Simulation summary

BaSrTi2O6 (space group Cm) was studied in TPSS, where its theoretical smallest direct gap equals 2.509 eV. In the lab, BaSrTi2O6 (alloy, Pm-3m) shows a smallest direct gap of 3.96 eV (film, optical transmittance).
C4H5N2O3P (space group P21/c) (at 3 GPa) was studied in M05-2X, where its theoretical smallest direct gap equals 6.812 eV.
ordered Sn2ZnSe2.5Te0.5 (space group P3m1) was studied in HLE17, where its theoretical smallest direct gap equals 0.850 eV.
2H-MoTe2 was studied in LDA+SOC, where its theoretical smallest direct gap equals 0.904 eV. Measurements on it find a smallest direct gap of 1.03 eV (room-temperature photoluminescence).
Within TM, ordered CdS0.2Se0.2Te0.6 (space group R3m) is found to have a theoretical smallest direct gap of 0.361 eV.
HfTi4S10 (space group P-3m1) (-1.5% biaxial strain in the (0001) plane) was studied in HSE06+D3(BJ), where its theoretical smallest direct gap equals 1.202 eV.
Within WC, GeSi13 (space group Cm) is found to have a theoretical smallest direct gap of 0.664 eV.
Within PBEsol, high-pressure clinoenstatite (MgSiO3) is found to have a theoretical smallest direct gap of 4.695 eV. In experiments on MgSiO3 (enstatite, Pbca), the band gap is 8.8 eV (300 K, normal-incidence specular reflectance).
zirconium molybdenum oxide (ZrMo2O8) (space group C2/m) (-1.6% uniaxial strain along [001]) was studied in TASK, where its theoretical smallest direct gap equals 3.896 eV.
Within LDA, C6H8P2O4 (space group P21/c) is found to have a theoretical smallest direct gap of 2.893 eV.
Within HSE06, pyrochlore In2Si2O7 (at 15 GPa) is found to have a theoretical smallest direct gap of 4.781 eV.
calcium tin zinc oxide (Ca2SnZnO4) (space group P2/m) (at 16 GPa) was studied in TPSS, where its theoretical smallest direct gap equals 1.085 eV.
cadmium lead fluoride (CdPbF6) (space group R-3) was studied in HSE06, where its theoretical smallest direct gap equals 3.759 eV.
Within PBEsol, scandium oxide (ScO2) (space group C2/m) is found to have a theoretical smallest direct gap of 3.543 eV.
Within DD-r²SCANH, silver calcium chloride (Ag2CaCl4) (space group C2/m) is found to have a theoretical smallest direct gap of 5.159 eV.
CuAu-type CuInS2 (-0.8% biaxial strain in the (001) plane) was studied in LDA (remark: doubtful: the gap is so narrow that the bands may be crossed or inverted), where its theoretical smallest direct gap equals 0.023 eV. Experimentally, unstrained CuInS2 (chalcopyrite, I-42d) has a band gap of 1.43 eV.